First-principles data

When Si4Ge3C in P3m1 is calculated with DFT (PBE) (remark: doubtful: it includes the strain energy of another functional's geometry), the mixing enthalpy with respect to P63mc SiC and P63mc SiGe is 334.6 meV per atom.
We ran DFT (r2SCAN) on a neutral Nb-on-Ti antisite in TiNbN2 in I41/amd (32-atom cell) and found that its average DOS within approximately ±0.4 eV of the Fermi level is 0.455 states/eV per atom.
We ran AM05 on a hafnium dopant on a calcium site (14-fold site) in Ca2CdGe in No. 69 (12.5% Hf-doped) and found that its average DOS within approximately ±0.4 eV of the Fermi level is 0.468 states/eV per atom.
We ran DFT (PBEsol) on a (001) slab of Al3As2Y2 in No. 12 (21.0 Å thick) and found that its work function φ is 3.67 eV.
We ran PBE+D3(BJ) on CrI2 in No. 36 and found that its largest atomic spin magnetic moment is 3.441 μB. In the lab, it shows an ordered moment of 2.95 μB (for Cr, 8 K, time-of-flight neutron powder diffraction).
When a neutral selenium vacancy in Cd2HgS2Se in No. 156 (24-atom supercell, +1.6% in-plane biaxial strain, (0001)-oriented in the ordered crystal's frame) is calculated with PBE+D3, the calculated largest eigenvalue gap in the neighborhood of the Fermi level is 0.984 eV and the calculated ε(lowest unoccupied) − ε(highest occupied) is 0.984 eV.
We ran DFT (PBEsol) on a (100) slab of Ni3Ru in No. 59 (4.1 Å thick) and found that its work function φ is 5.26 eV.
We ran DFT (PBE) on HfO4W in No. 4 and found that its G_VRH is 95.17 GPa, its VRH-averaged elastic modulus E is 251.8 GPa, its ν_H is 0.323, its longitudinal wave speed c_L in a polycrystal is 5.850 km/s, its v_t (polycrystal) is 2.994 km/s and its Debye temperature from elastic constants is 447.4 K.